DFT results

| formula | space group | system | method | result | expt. |
|---|---|---|---|---|---|
| LiNiO2 | P21/c | - | PBEsol+U | total (electronic + ionic) dielectric constant 21.1 | - |
| spinel Ti2MnO4 | - | - | DFT (PBE) | magnetisation μ_0M 0.49 T; unsigned degree of spin polarisation at E_F 42 % | - |
| tetragonal barium lanthanum nickel oxide BaLa2Ni2O7 | I4/mmm | - | DFT (PBEsol) | heat of formation -2.33 eV atom⁻¹ | - |
| beta-Zn2BaAs2 | I4/mmm | - | r²SCAN+rVV10 | ρ 6.13 g/cm^3; energy relative to competing phases 27 meV/atom; E_coh per atom 3.16 eV atom⁻¹ | - |
| hexagonal Ca-La-Sn compound CaLaSn | P63/mmc | non-spin-polarized | DFT (r2SCAN) | ρ 5.23 g/cm^3; E_coh per atom 3.78 eV atom⁻¹; density of states at the Fermi level 0.77 per eV per atom | - |
| Ni16Mn6Si7 G-phase | - | - | r²SCAN+rVV10 | heat of formation -0.52 eV atom⁻¹ | - |
| KLi2NbO4 | P3121 | - | r²SCANh | cell volume per atom 13.4 Å³ per atom | - |
| AgBaTeF | P4/nmm | - | r²SCAN+rVV10 | net spin moment 0.00 μB/atom | - |
| orthorhombic Ta-Mo-Ni compound Ta3MoNi2 | Fmm2 | - | DFT (r2SCAN) | ρ 13.89 g/cm^3; E_coh per atom 6.65 eV atom⁻¹; density of states at the Fermi level 0.77 per eV per atom | - |
| NaCl-type lutetium monotelluride | - | - | r²SCAN+rVV10 | ρ 9.35 g/cm^3; E_coh per atom 4.81 eV atom⁻¹; density of states at the Fermi level 0.528 per eV per atom | - |
| tetragonal palladium aluminum sulfide PdAl2S4 | P42/mnm | - | r²SCAN+rVV10 | calculated minimum direct band gap 2.00 eV | - |
| orthorhombic chromium(II) orthosilicate | Fddd | - | hybrid DFT (HSE06) | net spin moment 0.00 μB/atom | - |
| orthorhombic lithium tantalum boride LiTa3B6 | Amm2 | - | DFT (PBE) | ρ 9.35 g/cm^3; energy relative to competing phases 607 meV/atom; E_coh per atom 6.39 eV atom⁻¹; density of states at the Fermi level 0.41 per eV per atom | - |
| orthorhombic strontium iodide | Pnma | - | HSE06+D3 | calculated minimum direct band gap 4.60 eV; ρ 4.69 g/cm^3; energy relative to competing phases -694 meV/atom | SrI2 (Pbca): density 4.55 g/cm³ |
| tetragonal GaFeO2F2 | I41md | - | r²SCAN+U | maximum local magnetic moment 3.86 Bohr magnetons; magnetisation μ_0M 0.00 T; FM stabilisation energy against the most favourable competing order -194 meV per magnetic atom | - |
| orthorhombic cesium chromium fluoride CsCr2F7 | Cmcm | - | r²SCAN+rVV10 | cell volume per atom 15.4 Å³ per atom | - |
| monoclinic calcium fluoroberyllate | P21/c | - | DFT (r2SCAN) | net spin moment 0.00 μB/atom | - |
| tetragonal La-Mg-Co-In compound LaMgCoIn4 | P4/mmm | - | DFT (r2SCAN) | modulus of rigidity (G) 42 GPa; Young's modulus (Y) 105 GPa | - |
| orthorhombic nickel iron sulfide NiFe2S6 | Pnnm | - | DFT (PBE) | cell volume per atom 14.1 Å³ per atom | - |
| monoclinic FeCrO4H2 | P21/c | - | DFT (r2SCAN) | calculated VBM–CBM gap 0.93 eV | - |
| orthorhombic ordered In0.5Al0.5S | Fdd2 | - | DFT (PBE) | net spin moment 0.00 μB/atom | - |
| rhombohedral SbSiTe3 | R-3 | - | hybrid DFT (HSE06) | calculated VBM–CBM gap 0.72 eV | band gap 0.6 eV (powder, optical absorption edge) |
| triclinic iron(III) phosphate | P-1 | - | r²SCAN+U | net spin moment 0.00 μB/atom | - |
| Ba3GaGeH5 | R3m | - | DFT (r2SCAN) | calculated VBM–CBM gap 0.80 eV | - |